First-principles data

When monoclinic As2Ba2FeO6 in C2/m is calculated with HSE06 hybrid DFT, the theoretical least direct gap is 3.12 eV.

When monoclinic CsRh3S5 in C2/m is calculated with HSE06 hybrid DFT, the theoretical least direct gap is 1.53 eV and the theoretical band gap with spin-orbit coupling is 1.07 eV.

We ran r2SCAN+U on monoclinic double perovskite CrO6SbSr2 in C2/m and found that its theoretical least direct gap is 2.09 eV and its theoretical band gap with spin-orbit coupling is 2.07 eV.

We ran HSE06 hybrid DFT on orthorhombic AsBr2Li5S4 in Amm2 and found that its theoretical least direct gap is 3.31 eV and its theoretical band gap with spin-orbit coupling is 3.22 eV.

When luzonite-type In0.75Ga0.25As in P-43m is calculated with HSE06 hybrid DFT, the theoretical least direct gap is 0.58 eV, the theoretical band gap with spin-orbit coupling is 0.46 eV and the theoretical least direct gap with spin-orbit coupling is 0.46 eV. Measurements on In0.75Ga0.25As (alloy, F-43m) find a band gap of 0.57 eV (12 K, band-to-band photoluminescence peak). Measurements on In0.75Ga0.25As (alloy, F-43m) find a band gap of 0.57 eV (13 K, photoluminescence).

When monoclinic C9H11ClN6O2 in P21 is calculated with HSE06 hybrid DFT, the theoretical least direct gap is 3.55 eV and the theoretical band gap with spin-orbit coupling is 3.52 eV.

When cubic EuF6Ti in Fm-3m is calculated with HSE06 hybrid DFT, the theoretical least direct gap is 0.82 eV.

We ran r2SCAN+rVV10 on orthorhombic Rb2S2SeTi in Cmcm and found that its theoretical least direct gap is 1.37 eV.

When 6H hexagonal perovskite Ba3O9SrTa2 is calculated with HSE06 hybrid DFT, the theoretical least direct gap is 5.75 eV, the theoretical band gap with spin-orbit coupling is 5.67 eV and the theoretical least direct gap with spin-orbit coupling is 5.71 eV.

When orthorhombic AsLiMgO4 in Cmcm is calculated with HSE06 hybrid DFT, the theoretical least direct gap is 5.50 eV and the theoretical band gap with spin-orbit coupling is 5.45 eV.

We ran HSE06 hybrid DFT on C3Se2Cl4 in P21/m and found that its theoretical least direct gap is 2.62 eV and its theoretical band gap with spin-orbit coupling is 2.51 eV.

When orthorhombic S5Th2 in Pbcn is calculated with HSE06 hybrid DFT, the theoretical least direct gap is 2.78 eV, the theoretical band gap with spin-orbit coupling is 2.75 eV and the theoretical least direct gap with spin-orbit coupling is 2.79 eV.

When KAgSO4 in P63 is calculated with r2SCAN meta-GGA, the theoretical least direct gap is 3.58 eV.

When NaNiF4 in P21/c is calculated with HSE06 hybrid DFT, the theoretical least direct gap is 3.26 eV.

We ran GW (G0W0@r2SCAN) on tetragonal Ba3Ga2O6 in I4/mmm and found that its theoretical least direct gap is 3.28 eV, its quasiparticle weight at valence top is 0.75, its quasiparticle weight at conduction bottom is 0.82, its theoretical band gap with spin-orbit coupling is 2.66 eV and its theoretical least direct gap with spin-orbit coupling is 3.25 eV.

We ran GW (G0W0@r2SCAN) on Hf3TiO8 in P-1 and found that its theoretical least direct gap is 4.96 eV, its quasiparticle weight at valence top is 0.76, its quasiparticle weight at conduction bottom is 0.74, its theoretical band gap with spin-orbit coupling is 4.89 eV and its theoretical least direct gap with spin-orbit coupling is 4.96 eV.